DFT (PBEsol) gives trigonal Sn2TiLu3N2 (space group No. 156) an elastic constant C33 of 229.9 GPa, an elastic constant C44 of 78.70 GPa, a Poisson's ratio (Hill average) of 0.238, a longitudinal speed of sound in a polycrystal of 4.685 km/s, a transverse speed of sound in a polycrystal of 2.746 km/s and an elastic Debye temperature of 350.5 K.

r2SCAN meta-GGA gives orthorhombic Ir2SrB2 (space group No. 70) (under biaxial strain of +1.5% in the (001) plane) a lattice constant a of 6.158 Å, a lattice constant b of 9.577 Å, a lattice constant c of 10.58 Å, a density of 10.51 g/cm³, a mean distance to the nearest neighbour of 2.311 Å and a shortest distance from B to its first shell of neighbours of 2.112 Å. As measured, Ir2SrB2 (Fddd) has a = 6.027, b = 9.404, c = 10.723 Å (diffraction, on the paper's own axes).

HSE06 hybrid DFT gives orthorhombic PbCuInS3 (space group No. 63) (remark: doubtful: the k-points may have missed a band edge, or a crossing of bands) a calculated band gap of 1.43 eV.

N12-SX gives rhombohedral ZnSnSi2O6 (space group No. 146) (lattice fixed to that of SnZnGe2O6) a reflectance at 589 nm of 9.249 %, a refractive index at 589 nm of 1.874, an extinction coefficient at 589 nm of 0.000, a refractive index at 193 nm of 2.156 and an extinction coefficient at 193 nm of 0.764.

mTASK predicts that monoclinic YAgS2O8 (space group No. 12) (remark: doubtful) has a hole mass (harmonic mean over directions) of 4.137 m_e.

DFT-LDA predicts that cubic In4Co (space group No. 229) has a volume of 21.3 Å³/atom.

HSE06+D3 gives triclinic C26H8Br2F14N2O4 (space group No. 2) (P = 1 GPa) a lattice constant a of 5.253 Å, a lattice constant b of 10.80 Å, a lattice constant c of 11.11 Å, a density of 2.286 g/cm³, a mean distance to the nearest neighbour of 1.286 Å and a shortest distance from Br to its first shell of neighbours of 1.880 Å.

r2SCAN meta-GGA predicts that Tl2MnSnTe4 (space group I-42m) has a formation energy of -0.41 eV/atom.